Simulation summary

When rhombohedral TiBaO3 (+1% biaxial strain in the (0001) plane) is calculated with GW (G0W0@LDA), the theoretical band gap is 4.4 eV. Measurements on TiBaO3 (P4mm) find a band gap of 3.2 eV (undoped).
When PtSnS4 [P2/m] (-0.75% biaxial strain in the (001) plane) is calculated with GW (G0W0@PBE), the theoretical band gap is 1.5 eV.
When Sc2Mn2N3Cl3 [P-6m2] is calculated with DFT-PBE, the theoretical band gap is 0.0 eV.
When AlAuCl4 [C2/m] (at 2 GPa) is calculated with HSE06@PBE, the theoretical band gap is 2.8 eV.
When ordered W0.75Mo0.25Se2 [Pmm2] (+1.5% biaxial strain in the (010) plane, other dimensions held) is calculated with HSEsol, the theoretical band gap is 1.3 eV.
When Ta2ScLaO8 [Cm] (+2% biaxial strain in the (001) plane) is calculated with DFT-PBE, the theoretical band gap is 3.2 eV.
When SnBaO2 [P4mm] is calculated with HSE03, the theoretical band gap is 1.4 eV.
We ran revPBE on NbScPb2O6 [P4/mmm] and found that its theoretical band gap is 1.5 eV. In experiments on NbScPb2O6 (alloy, Pm-3m), the band gap is 3.2 eV (optical absorption edge).
When Cr4OSe3Cl4 [Pmm2] (on the lattice of Cr4OS3Cl4) is calculated with HSEsol, the theoretical band gap is 0.0 eV.
We ran DFT-PBEsol on ordered Sn0.5Ge0.5Te [Cm] (+1.5% biaxial strain in the (001) plane) and found that its theoretical band gap is 0.2 eV.
We ran DFT-PBE on MgCu2O4 [I41/amd] and found that its theoretical band gap is 0.5 eV.
We ran DFT-PBEsol on a 2D form of Zr2HfSe6 and found that its theoretical band gap is 0.4 eV.
We ran DFT-PBEsol on CoVHf2 [P4/mmm] and found that its theoretical band gap is 0.0 eV.
When a 2D form of CdI2 is calculated with HSE06@PBE, the theoretical band gap is 3.4 eV.
When Ti3SrCa2O9 [Amm2] is calculated with DFT-r2SCAN, the theoretical band gap is 2.5 eV.
When a 2D form of MoS2 (-0.5% biaxial strain in its plane) is calculated with DFT-HSE06 (remark: doubtful: the step to a band edge, which was taken from another method's bands, may not hold here), the theoretical band gap is 0.0 eV.